Calculations on N substituting for O (site 1 of 6) in InGa3O6 (space group Cm) (16.7% N) with HSE06@PBE yield a calculated widest gap near the Fermi level of 2.355 eV, a calculated gap between filled and empty levels of 2.355 eV, a net spin moment of the cell of 1 μB and a largest spin moment on one atom of 0.295 μB. Experiment gives (In0.25Ga0.75)2O3 (alloy) a band gap of 4.55 eV (PLD film).

Calculations on Al3InN4 (space group P-43m) with HSE06@PBE yield a calculated widest gap near the Fermi level of 3.566 eV and a calculated gap between filled and empty levels of 3.566 eV.

With HSE06@PBE, we obtain for InGa2Al3N6 (space group P3m1) a calculated widest gap near the Fermi level of 2.190 eV and a calculated gap between filled and empty levels of 2.190 eV.

With GGA-PBE, we obtain for BSi14Sn15 (space group Cm) a calculated widest gap near the Fermi level of 0.349 eV and a calculated gap between filled and empty levels of 0.000 eV.

Calculations on a neutral vacant Cd site (next to 1 S and 3 Se) in Cd2SSe (space group P3m1) (36-atom simulation cell) with PBEsol+D3 yield a calculated widest gap near the Fermi level of 0.789 eV and a calculated gap between filled and empty levels of 0.000 eV.

With r2SCAN+D3(BJ), we obtain for InGa3Te2Se2 (space group P3m1) a calculated widest gap near the Fermi level of 0.871 eV and a calculated gap between filled and empty levels of 0.871 eV.

Calculations on a Si substitutional on Ge in chalcopyrite ZnGeP2 (1 in every 8 substituted) with DFT-LDA yield a calculated widest gap near the Fermi level of 1.038 eV and a calculated gap between filled and empty levels of 1.038 eV. Experimentally, undoped ZnGeP2 (chalcopyrite, I-42d) has a band gap of 2.2 eV (0 K, direct).

Calculations on neutral interstitial O in ZnSiO3 (space group C2/m) (30-atom simulation cell) with vdW-DF2 yield a calculated widest gap near the Fermi level of 2.663 eV and a calculated gap between filled and empty levels of 0.621 eV.

With B3LYP, we obtain for bromellite (BeO) (with +2.4% equibiaxial strain applied parallel to (0001)) a calculated widest gap near the Fermi level of 9.308 eV and a calculated gap between filled and empty levels of 9.308 eV. As measured, unstrained BeO (wurtzite, P63mc) has a band gap of 10.6 eV.

With HSE06@PBE, we obtain for a neutral vacant Al site (4-fold site) in a sheet of H2Al2SO3 (32-atom simulation cell) a calculated widest gap near the Fermi level of 3.253 eV, a calculated gap between filled and empty levels of 1.003 eV, a net spin moment of the cell of 1 μB and a largest spin moment on one atom of 0.188 μB.

With AM05, we obtain for chalcopyrite CuGaS2 a calculated widest gap near the Fermi level of 0.813 eV and a calculated gap between filled and empty levels of 0.813 eV. When it is measured, the band gap is 2.4 eV.

Calculations on neutral antisite Cd on the Zn sublattice in Cd2ZnS3 (space group Imm2) (30-atom simulation cell) with vdW-DF-cx yield a calculated widest gap near the Fermi level of 1.406 eV and a calculated gap between filled and empty levels of 1.406 eV.

Calculations on LiSbSn2O6 (space group R3) with revTPSS yield a calculated widest gap near the Fermi level of 1.526 eV and a calculated gap between filled and empty levels of 1.526 eV.

Calculations on a neutral vacant Cl site in Ca2AsCl (space group P3m1) (36-atom simulation cell) with HSE06@PBE yield a calculated widest gap near the Fermi level of 0.814 eV and a calculated gap between filled and empty levels of 0.680 eV.

Calculations on Mg2ZnO3 (space group C2/m) (under -1% of biaxial strain in the (11-20) plane ({110} on the underlying cubic axes)) with PBE+D3(BJ) yield a calculated widest gap near the Fermi level of 3.211 eV and a calculated gap between filled and empty levels of 3.211 eV.

With r²SCAN, we obtain for O substituting for N (next to 1 Al, 2 Ga and 1 Sc) in ScGaAl2N4 (space group Pm) (under +1.6% of biaxial strain in the (001) plane ({10-10} on the underlying hexagonal axes), 25% O) a calculated widest gap near the Fermi level of 1.495 eV and a calculated gap between filled and empty levels of 0.000 eV.